First-principles data

cubic BaF2 in Fm-3m, at 7.5 GPa / DFT-HSE06 / calculated band gap 9.3 eV; vs observed: BaF2 (Fm-3m) at ambient pressure: band gap 10.6 eV
GaIn3N4 in P-4m2, #115 / DFT-PBEsol / elastic tensor component C44 88.78 GPa / Hill-averaged Poisson ratio 0.315 / Vickers hardness (empirical model) 9.242 GPa / polycrystalline P-wave velocity 5.784 km s⁻¹ / shear sound speed (polycrystalline) 3.004 km s⁻¹ / elastic-constant Debye temperature TD 411.5 K
rock-salt BaO in Fm-3m, #225 / GW (G0W0@PBEsol) / calculated band gap 3.2 eV; vs observed: band gap 3.98 eV (NaCl structure, 2 K, direct, at X)
AgRu3 in I4/mmm, #139 / DFT-PBEsol / ΔEf 0.5 eV/atom
BiSc in Fm-3m, #225, on the lattice of ScSb / DFT-PBEsol / mean nearest-neighbour distance 2.904 Å / average distance from the Bi site to its 6 nearest neighbors 2.904 Å
rock-salt CaTe in Fm-3m / PET-OMAD-S (machine-learned potential) / Hill-averaged Poisson ratio 0.246 / polycrystalline P-wave velocity 4.128 km s⁻¹ / shear sound speed (polycrystalline) 2.395 km s⁻¹ / elastic-constant Debye temperature TD 251.5 K
AlN2Sc in P3m1, #156 / DFT-PBEsol / ρ_calc 3.383 g/cm3 / mean nearest-neighbour distance 1.940 Å / length of lattice vector a 3.327 Å / cell parameter along the c axis 5.118 Å / average distance from the Al site to its 4 nearest neighbors 1.955 Å
Bi2LaSr3 in Immm, #71 / DFT-PBEsol / near-Fermi-level density of states (DOS, window half-width ≈ 0.4 eV) 0.815 states/eV per atom / energy of mixing ΔE_mix (reference states: Sr2Bi and La2Bi, both in space group I4/mmm) 52.75 meV atom⁻¹
kotulskite (PdTe) in P63/mmc / DFT-PBE / lowest optical phonon frequency at Γ (imaginary shown as negative) 71.92 cm⁻¹
AuCuSn2 in P-3m1, #164 / DFT-PBEsol / elastic tensor component C13 63.75 GPa / elastic tensor component C33 175.0 GPa / elastic tensor component C44 43.60 GPa / Hill-averaged Poisson ratio 0.345 / polycrystalline P-wave velocity 3.648 km s⁻¹ / shear sound speed (polycrystalline) 1.773 km s⁻¹
Al in Fmmm / WC / calculated band gap 0.0 eV; vs observed: Al (phase not stated): band gap 0 eV (a metal, no gap)
GeSi2Sn in P-4m2, #115, -2% biaxial strain in the (001) plane / DFT-PBEsol / Hill shear modulus 46.22 GPa / Hill-averaged Young's modulus 115.6 GPa / elastic tensor component C11 150.0 GPa / elastic tensor component C12 28.21 GPa / elastic tensor component C13 52.09 GPa / elastic tensor component C33 131.6 GPa
PtRhCu2 in I-4m2 / DFT-PBEsol / ρ_calc 13.61 g/cm3 / mean nearest-neighbour distance 2.637 Å / length of lattice vector a 3.732 Å / cell parameter along the c axis 7.451 Å / average distance from the Rh site to its 12 nearest neighbors 2.637 Å
rock-salt CTi / PET-OMat-S (machine-learned potential) / V/N 10 A^3/atom; vs observed: volume 10.13 Å³/atom (diffraction)
AlGaN2 in P3m1, #156 / revTPSS / harmonic mean of the directional hole effective masses 0.589 m_0
rhombohedral FLaO / GW (G0W0@PBE) / calculated Eg^dir 6.955 eV
AlRh in P3m1, #156 / optB86b-vdW / V/N 14 A^3/atom
B1 BaSe, -0.75% biaxial strain in the (001) plane / PET-MAD-S 1.6+D3(BJ) (machine-learned potential) / E(ε) − E(0) 1.304 meV atom⁻¹ / mean in-plane normal stress in the tension-positive convention -0.808 GPa
MoN2Zr in P-6m2, #187 / DFT-PBEsol (remark: without LO-TO splitting) / highest-frequency Γ mode without LO–TO splitting 542 cm⁻¹
Pb2ZnSTe2 in P-3m1 / DFT-PBEsol / ρ_calc 7.862 g/cm3 / mean nearest-neighbour distance 2.906 Å / length of lattice vector a 4.227 Å / cell parameter along the c axis 10.47 Å / average distance from the Zn site to its 6 nearest neighbors 2.868 Å
hexagonal B2Ti, -2.4% uniaxial strain along [1-100] / PET-MAD-S 1.6 (machine-learned potential) / E(ε) − E(0) 8.568 meV atom⁻¹ / uniaxial stress (tension positive) -13.58 GPa
As2CaZn2 in P-3m1, #164, at 6 GPa / DFT-r2SCAN / harmonic mean of the directional hole effective masses 0.187 m_0
N4Nb2RuZr in P-6m2, #187 / rev-vdW-DF2 / calculated band gap 0.0 eV
AlBN2 in P3m1, #156 / GW (G0W0@PBE) / calculated band gap 5.6 eV
cubic K2SiF6 in Fm-3m, at 6 GPa / DFT (LDA) / calculated band gap 8.6 eV; vs observed: K2SiF6 (Fm-3m) at ambient pressure: optical gap 9.6 eV (powder, 7.3 K, exciton peak in synchrotron VUV luminescence excitation spectrum)
cubic BAs in F-43m, +2.4% biaxial strain in the (001) plane / DFT-r2SCAN / calculated band gap 0.9 eV; vs observed: unstrained BAs (cubic (zinc blende), F-43m): band gap 1.82 eV (single crystal, 300 K, UV-visible absorption)
body-centered cubic Li, -2.25% biaxial strain in the (111) plane / DFT-r2SCAN / resistivity ρ at 300 K 10 μΩ cm; vs observed: unstrained Li (Im-3m): resistivity 9.26 μΩ cm (given as conductivity)
B2NP in P3m1, #156, +1.6% uniaxial strain along [1-100] / PET-OMAD-S (machine-learned potential) / V/N 9 A^3/atom
InAl2BN4 in P-42m, +2% uniaxial strain along [001], other dimensions held / PBE0@PBE / calculated band gap 3.9 eV
alpha-Ti in P6_3/mmc, #194, -3.6% biaxial strain in the (0001) plane, other dimensions held / GFN1-xTB (tight binding) / lowest optical phonon frequency at Γ (imaginary shown as negative) 152.4 cm⁻¹
C2MoNZr2 in P3m1, #156 / DFT-PBEsol / V/N 12 A^3/atom
half-Heusler LuNiSb in F-43m, #216 / DFT-PBEsol / Hill shear modulus 67.74 GPa / Hill-averaged Young's modulus 167.9 GPa / elastic tensor component C11 212.2 GPa / elastic tensor component C12 55.06 GPa / elastic tensor component C44 61.33 GPa / Hill-averaged Poisson ratio 0.239